triclinic Cu$_{2}$BaGeS$_{3}$Se in P1, no. 1 | vdW-DF-cx | CBM effective mass 0.48 m₀
rhombohedral ordered In$_{0.4}$Ga$_{0.6}$P$_{0.8}$Sb$_{0.2}$ in R3m, no. 160, +1.6% biaxial strain in the (0001) plane | PBE0 | volume per atom 24.7 Å3/atom
monoclinic TaNO in C2/m, no. 12, -1.5% uniaxial strain along [001] | r²SCAN (remark: without LO-TO splitting) | highest Γ-point phonon frequency 970 1/cm [experiment: unstrained TaNO (P21/c): highest zone-centre phonon = 835 cm⁻¹ (powder, Raman at ambient conditions)]
orthorhombic ordered In$_{0.2}$Ga$_{0.8}$N in Imm2, no. 44 | PET-OMAD-S (machine-learned potential) | volume per atom 12.1 Å3/atom
trigonal Cu$_{3}$RbSe$_{2}$ in P$\bar{3}$m1, no. 164 | r²SCAN | lowest Γ-point phonon frequency excluding acoustic modes (imaginary reported as negative) 69.02 1/cm | lattice thermal conductivity at 300 K, averaged over x, y and z 1.030 W/(m·K) | phonon thermal conductivity κ$_{ph}$ in the plane normal to c at 300 K 1.133 W/(m·K) | phonon thermal conductivity along the c-axis at 300 K 0.825 W/(m·K) | isotropic average of the lattice thermal conductivity tensor at 300 K in the absence of isotopic disorder 1.033 W/(m·K)
rhombohedral WS$_{2}$, +4.5% shear strain between [11-20] and [0001] | r2SCAN+D3(BJ) (remark: without LO-TO splitting) | highest Γ-point phonon frequency 439 1/cm [experiment: unstrained WS2 (P63/mmc): highest zone-centre phonon = 438.3 cm⁻¹ (powder, 300 K, infrared reflectance)]
rhombohedral ordered MgAl$_{0.5}$Ga$_{1.5}$O$_{4}$ in R$\bar{3}$m, no. 166 | MACE-MPA-0+D3(BJ) (machine-learned potential) | volume per atom 10.3 Å3/atom
TaNiTi2 in P4/mmm | HISS | DOS within ~0.2 eV of E$_{F}$ 0.465 states/eV per atom | Fermi velocity averaged over the Fermi surface 3.614 10⁵ m/s | Voigt–Reuss–Hill shear modulus 77.50 GPa | Hill-averaged Young's modulus 203.0 GPa | elastic stiffness c11 318.0 GPa | elastic stiffness c12 71.52 GPa
rhombohedral Pd$_{3}$Al in R$\bar{3}$m, no. 166 | PBEsol | DOS within ~0.4 eV of E$_{F}$ 0.734 states/eV per atom | maximum zone-centre phonon frequency ω$_{max}$ of the modelled cell 251.5 1/cm
hexagonal Al$_{4}$MgSr in P6/mmm, no. 191, +2% uniaxial strain along [11-20] | rVV10 (remark: doubtful: the k-mesh, or the interpolation on it, may be too coarse) | volume per atom 22.7 Å3/atom
Au2ZnGeS3Te in Cm | PBEsol | volume per atom 22.4 Å3/atom
orthorhombic CoFeMn$_{2}$Ba$_{2}$P$_{4}$ in C222, no. 21, at 3 GPa | r²SCAN | DOS within ~0.2 eV of E$_{F}$ 0.655 states/eV per atom
tetragonal GaAuBe$_{2}$Se$_{4}$ in I$\bar{4}$2m, no. 121 | MACE-MPA-0+D3(BJ) (machine-learned potential) | Voigt–Reuss–Hill shear modulus 20.69 GPa | Hill-averaged Young's modulus 56.71 GPa | elastic stiffness c11 88.00 GPa | elastic stiffness c12 58.72 GPa | elastic stiffness c13 65.26 GPa | elastic stiffness c33 109.7 GPa
monoclinic Al$_{3}$Ga$_{2}$O$_{8}$ in C2/m, no. 12, +1% biaxial strain in the (010) plane | r²SCAN | longest Al bond length in the first coordination shell 1.957 Å | lattice strain perpendicular to the (010) planes -0.605 %
rhombohedral Al$_{2}$GaB$_{2}$As$_{5}$ in R3m, no. 160 | PBEsol | calculated band gap 0.20 eV
tetragonal Ga$_{6}$InAs$_{7}$ in I$\bar{4}$m2, no. 119 | r²SCAN | hole conductivity effective mass (directional harmonic mean) 0.109 m₀
tetragonal Al$_{2}$RhRu$_{2}$Mo in P4mm, no. 99 | PBEsol (remark: without LO-TO splitting) | highest Γ-point phonon frequency 344 1/cm
hexagonal BaGeSi in P$\bar{6}$m2, no. 187 | HSE06 (remark: doubtful: it includes the strain energy of another functional's geometry) | ΔE$_{f}$ -0.37 eV atom⁻¹
tetragonal Ca$_{6}$LaSr$_{3}$Ba$_{2}$ in I4mm, no. 107 | PET-OMat-S (machine-learned potential) | volume per atom 47.8 Å3/atom
tetragonal CuAgPt in I4mm, no. 107 | SOGGA11 (remark: doubtful) | Fermi velocity averaged over the Fermi surface 7.761 10⁵ m/s
GeSi4C4Sn in I-4 | PBEsol | bulk modulus 163 GPa
LaScSbTe in R3m | PBEsol | lowest Γ-point phonon frequency excluding acoustic modes (imaginary reported as negative) 114.2 1/cm | phonon contribution to the basal-plane electrical resistivity at 300 K 23.08 μΩ·cm | phonon contribution to the c-axis resistivity at 300 K 19.96 μΩ·cm | λ 0.236 | 300 K electron mean free path 9.131 nm
orthorhombic ZnPtRuZr in Pmmm, no. 47 | HISS | volume per atom 15.5 Å3/atom
NaSrRhF6 in P312, no. 149 | HISS | calculated min. direct gap 6.072 eV | Voigt–Reuss–Hill shear modulus 24.06 GPa | Hill-averaged Young's modulus 63.57 GPa | elastic stiffness c11 88.51 GPa | elastic stiffness c12 46.57 GPa | elastic stiffness c13 48.34 GPa